Formula & Space group & Method & Remark & Volume per atom [A^3/atom] & expt. \\
\hline
MnFe2Al3 & P4/mmm & r²SCAN & doubtful: it relaxed to a cell whose proportions differ from the given one's by over 8% & 13.1 & - \\
orthorhombic Zr$_{5}$Ti$_{3}$Pd$_{2}$Au$_{2}$ & Imm2, no. 44 & r2SCAN+SOC & - & 19.1 & - \\
Sr3CaY2O6 & Cm & r²SCAN & - & 15.3 & - \\
tetragonal Ru$_{4}$CuAl$_{5}$ & P4/m, no. 83 & GGA-PBEsol & - & 13.1 & - \\
hexagonal Sr$_{2}$RuGa$_{3}$ & P6$_{3}$/mmc, no. 194 & PET-OMAD-S (machine-learned potential) & - & 20.9 & - \\
BaSr3Ni2O8 & Amm2 & GGA-PBEsol & - & 12.9 & - \\
WMoSSe3 & P21/m & r2SCAN+D3(BJ) & - & 19.9 & - \\
monoclinic Y$_{6}$C$_{3}$BrCl$_{5}$ & Cm, no. 8 & HSE06+D3 & - & 22.4 & - \\
tetragonal Nb$_{4}$VGe$_{3}$ & I4/mcm, no. 140 & r²SCAN & - & 16.0 & - \\
monoclinic TaNbNiSi$_{2}$ & Cm, no. 8 & MACE-MPA-0 (machine-learned potential) & - & 14.1 & - \\
rhombohedral NpRh$_{3}$ & R$\bar{3}$m, no. 166 & LDA & - & 15.2 & NpRh3 (Pm-3m): volume = 16.41 Å³/atom (diffraction) \\
monoclinic Ta$_{2}$Ru$_{3}$Rh$_{3}$ & Pm, no. 6 & r²SCAN & - & 14.5 & - \\
KMo3Te3 & P63/m & r2SCAN-L & - & 27.3 & - \\
tetragonal CrPd$_{4}$ & I4/m, no. 87 & GGA-PBEsol & not the ground state & 14.3 & - \\
monoclinic Ca$_{3}$Sn$_{2}$PbHg$_{3}$O$_{6}$Cl$_{6}$ & Cm, no. 8 & GGA-PBEsol & - & 20.0 & - \\
orthorhombic ZnSe & C222, no. 21 & PBEsol+D3 & - & 20.2 & ZnSe (F-43m): volume = 22.76 Å³/atom (diffraction) \\
tetragonal Fr$_{2}$HgF$_{2}$Cl$_{2}$ & I4/mmm, no. 139 & PET-MAD-S 1.6 (machine-learned potential) & - & 28.4 & - \\
Fe6GaGe & Fm-3m & r2SCAN-L & - & 12.0 & - \\
monoclinic ZnW$_{2}$Cu$_{12}$ & C2/m, no. 12 & GGA-PBEsol & - & 12.3 & - \\
Pb2SnMgTeS3 & P-1 & HSE & - & 26.2 & - \\
TiMoSe4 & C2/m & r2SCAN+rVV10 & - & 21.3 & - \\
monoclinic Ni$_{2}$Fe$_{2}$Co$_{2}$Pd & Pm, no. 6 & GGA-PBEsol & - & 11.4 & - \\
Pb4Sn2Te5Se & C2/m & HSE & - & 32.8 & - \\
monoclinic Sr$_{2}$GeF$_{8}$ & C2/m, no. 12 & PET-MAD-S 1.6 (machine-learned potential) & - & 14.8 & - \\